First-principles data

HSE06@PBE predicts that a substitutional Al impurity at the Si site (Al_Si) (site 1 of 4) in SiO2 (P1, triclinic) (substitution level 1/8) has a calculated largest eigenvalue gap in the neighborhood of the Fermi level of 6.397 eV, a calculated gap between the highest occupied and lowest unoccupied levels of 0.798 eV, a total magnetic moment per cell of 1 Bohr magnetons and a maximum atom-resolved spin moment of 0.167 Bohr magnetons. As measured, undoped SiO2 (quartz, P3121) has a band gap of 9.0 eV (approximate).
PBEsol gives a neutral Sc-on-Al antisite (Sc_Al) (5-fold site) in ScAl3O6 (P-3m1, trigonal) (supercell of 40 atoms) a calculated largest eigenvalue gap in the neighborhood of the Fermi level of 4.142 eV and a calculated gap between the highest occupied and lowest unoccupied levels of 4.142 eV.
r2SCAN predicts that P substituting for S in 2H-WS2 (P63/mmc) (under +2% of biaxial strain in the (0001) plane, 1 in 16) has a calculated largest eigenvalue gap in the neighborhood of the Fermi level of 0.464 eV and a calculated gap between the highest occupied and lowest unoccupied levels of 0.000 eV. Experiment gives WS2 (layered van der Waals crystal, P63/mmc) a band gap of 1.4 eV (300 K, ionic liquid-gated ambipolar transistor transfer curves).
PBEsol predicts that a neutral Li interstitial in LiF (Fm-3m) (54-atom cell) has a calculated largest eigenvalue gap in the neighborhood of the Fermi level of 8.966 eV and a calculated gap between the highest occupied and lowest unoccupied levels of 0.000 eV. Experiment gives undoped LiF (Fm-3m) an optical gap of 12.6 eV (lowest exciton).
PBE0 predicts that Ge2As2Te5 (P-3m1, trigonal) has a calculated largest eigenvalue gap in the neighborhood of the Fermi level of 1.214 eV and a calculated gap between the highest occupied and lowest unoccupied levels of 1.214 eV.
HSE06 gives a substitutional P impurity at the S site (P_S) (next to 3 Mg and 1 Zn) in ordered Mg0.5Cd0.25Zn0.25S (R3m, rhombohedral) (substitution level 1/16) a calculated largest eigenvalue gap in the neighborhood of the Fermi level of 2.040 eV, a calculated gap between the highest occupied and lowest unoccupied levels of 0.000 eV, a total magnetic moment per cell of 1 Bohr magnetons and a maximum atom-resolved spin moment of 0.329 Bohr magnetons.
PBE+D3(BJ) predicts that a neutral Ga vacancy (site 5 of 8) in Ga2TeSe (P3m1) (48-atom cell) has a calculated largest eigenvalue gap in the neighborhood of the Fermi level of 0.522 eV and a calculated gap between the highest occupied and lowest unoccupied levels of 0.000 eV. When GaTe0.5Se0.5 (alloy, monoclinic, C2/m) is measured, the band gap is 1.8 eV (nanostructure, photoluminescence).
HSE06@PBE predicts that NaYS2 (R-3m) has a calculated largest eigenvalue gap in the neighborhood of the Fermi level of 3.365 eV and a calculated gap between the highest occupied and lowest unoccupied levels of 3.365 eV. Experiment gives NaYS2 (R-3m) a band gap of 4.01 eV (doped, band edge in photoluminescence excitation).
PBEsol gives Zr3PtS8 (R-3m) a calculated largest eigenvalue gap in the neighborhood of the Fermi level of 0.395 eV and a calculated gap between the highest occupied and lowest unoccupied levels of 0.395 eV.
LDA gives a neutral missing O atom (v_O) (next to 3 Be and 1 Zn) in BeZnO2 (P3m1, trigonal) (supercell of 36 atoms) a calculated largest eigenvalue gap in the neighborhood of the Fermi level of 1.463 eV and a calculated gap between the highest occupied and lowest unoccupied levels of 1.463 eV.
HSE03 predicts that Ga3Al3As5Sb (P3m1, trigonal) has a calculated largest eigenvalue gap in the neighborhood of the Fermi level of 0.564 eV and a calculated gap between the highest occupied and lowest unoccupied levels of 0.564 eV.
PBE gives a sheet of BiSb3Se6 a calculated largest eigenvalue gap in the neighborhood of the Fermi level of 0.585 eV and a calculated gap between the highest occupied and lowest unoccupied levels of 0.585 eV.